* TiHfO4 (Cmmm): DFT (PBEsol) a 6.622 Å, b lattice parameter 6.676 Å, cell length c 3.093 Å, ρ_calc 7.054 g/cm³, mean nearest-neighbour distance 1.982 Å, min. O–1NN distance 1.954 Å [observed: TiHfO4 (Pbcn): density = 7.21 g/cm³]
* CoFe2Mn (C2/m): DFT (PBE) a 8.525 Å, b lattice parameter 4.011 Å, cell length c 5.659 Å, ρ_calc 8.209 g/cm³, mean nearest-neighbour distance 2.446 Å, angle between the a and c axes of the conventional cell 109.4 °
* BaCaMg2Zn2 (Amm2), +1% biaxial strain in the (100) plane: DFT (PBE) a 9.635 Å, b lattice parameter 6.299 Å, cell length c 10.64 Å, ρ_calc 3.669 g/cm³, mean nearest-neighbour distance 3.070 Å, min. Mg–1NN distance 2.888 Å
* InLiO (P4/mmm), +4.5% biaxial strain in the (110) plane: DFT (PBEsol) a 2.983 Å, cell length c 4.662 Å, ρ_calc 5.538 g/cm³, mean nearest-neighbour distance 2.117 Å, min. In–1NN distance 2.331 Å, d_max from In to its first coordination shell 2.331 Å
* YTaO4 (P-4m2), at 10 GPa: DFT (PBEsol) a 3.505 Å, cell length c 5.215 Å, ρ_calc 8.655 g/cm³, mean nearest-neighbour distance 2.086 Å, min. O–1NN distance 2.014 Å, d_max from O to its first coordination shell 2.503 Å [observed: YTaO4 (phase not stated) at ambient pressure: density = 7.5 g/cm³ (Nb-activated phosphor)]
* Bi2OSe2 (P4/nmm): r2SCAN+D3(BJ) a 4.039 Å, cell length c 14.63 Å, ρ_calc 8.241 g/cm³, mean nearest-neighbour distance 2.580 Å
* InPbTe (R-3m), at 4.5 GPa: rev-vdW-DF2 a 4.302 Å, cell length c 37.66 Å, ρ_calc 7.422 g/cm³, mean nearest-neighbour distance 2.828 Å, min. Te–1NN distance 2.840 Å, d_max from Te to its first coordination shell 2.840 Å
* STe5Zn6 (P31m): DFT (r2SCAN) a 7.323 Å, cell length c 6.954 Å, ρ_calc 5.463 g/cm³, mean nearest-neighbour distance 2.518 Å
* Li2NiF4 (Imma): PBE+U a 5.848 Å, b lattice parameter 6.006 Å, cell length c 8.371 Å
* Cu3In2O6Sc (C2/m): DFT (PBEsol) a 5.680 Å, b lattice parameter 9.841 Å, cell length c 6.022 Å, ρ_calc 5.831 g/cm³, mean nearest-neighbour distance 1.902 Å, angle between the a and c axes of the conventional cell 108.3 °
* S8Se2Sn5 (P-3m1): PBE+D3(BJ) a 3.702 Å, cell length c 29.20 Å, ρ_calc 4.830 g/cm³, mean nearest-neighbour distance 2.606 Å
* Cu4Ni2Pt (R3m), -1% uniaxial strain along [0001]: DFT (PBE) a 2.622 Å, cell length c 43.42 Å, ρ_calc 10.92 g/cm³, mean nearest-neighbour distance 2.522 Å, min. Cu–1NN distance 2.496 Å, d_max from Cu to its first coordination shell 2.702 Å
* MgN2Pb (P3m1), at 12 GPa: DFT (PBEsol) a 3.417 Å, cell length c 5.506 Å, ρ_calc 7.740 g/cm³, mean nearest-neighbour distance 2.044 Å, Pb-site bond distance averaged over the first neighbor shell 2.072 Å
* Mo2S5Se3V2 (P3m1), +0.8% uniaxial strain along [1-100]: PBE+D3(BJ) a 3.211 Å, cell length c 24.22 Å, ρ_calc 5.331 g/cm³, mean nearest-neighbour distance 2.402 Å, min. Mo–1NN distance 2.397 Å, d_max from Mo to its first coordination shell 2.528 Å
* GePb4Sn (P3m1), at 1.5 GPa: DFT (r2SCAN) a 4.645 Å, cell length c 11.58 Å, ρ_calc 7.829 g/cm³, mean nearest-neighbour distance 2.813 Å, min. Sn–1NN distance 2.870 Å, d_max from Sn to its first coordination shell 2.908 Å
* InMn2O10V2 (C2/m): PBE+U a 12.33 Å, b lattice parameter 3.708 Å, cell length c 10.04 Å, angle between the a and c axes of the conventional cell 123.3 °
* C4Ge2Si5Sn (P3m1), +1.2% uniaxial strain along [1-100]: DFT (PBE) a 3.438 Å, cell length c 17.37 Å, ρ_calc 4.256 g/cm³, mean nearest-neighbour distance 1.992 Å, min. Sn–1NN distance 2.139 Å, d_max from Sn to its first coordination shell 2.142 Å
* AlInO3 (R3c): DFT (PBE) a 5.199 Å, cell length c 13.52 Å, ρ_calc 5.977 g/cm³, mean nearest-neighbour distance 1.951 Å, min. In–1NN distance 2.128 Å, d_max from In to its first coordination shell 2.301 Å
* O4VY (I41/amd): PBE+U a 7.205 Å, cell length c 6.358 Å [observed: a = 7.107, c = 6.303 Å (295 K, powder XRD)]
* ClCuPSb (P3m1), -2.25% biaxial strain in the (0001) plane: PBE+D3(BJ) a 3.638 Å, cell length c 6.938 Å, ρ_calc 5.256 g/cm³, mean nearest-neighbour distance 2.521 Å, min. Sb–1NN distance 2.614 Å, d_max from Sb to its first coordination shell 2.886 Å
* HfGeO4 (Pmn21), at 20 GPa: DFT (r2SCAN) a 3.009 Å, b lattice parameter 9.087 Å, cell length c 4.433 Å, ρ_calc 8.635 g/cm³, mean nearest-neighbour distance 1.895 Å, average of the 6 shortest interatomic distances from the Ge site 1.882 Å
* Co3SiTa2 (P63/mmc): DFT (PBE) a 4.846 Å, cell length c 7.543 Å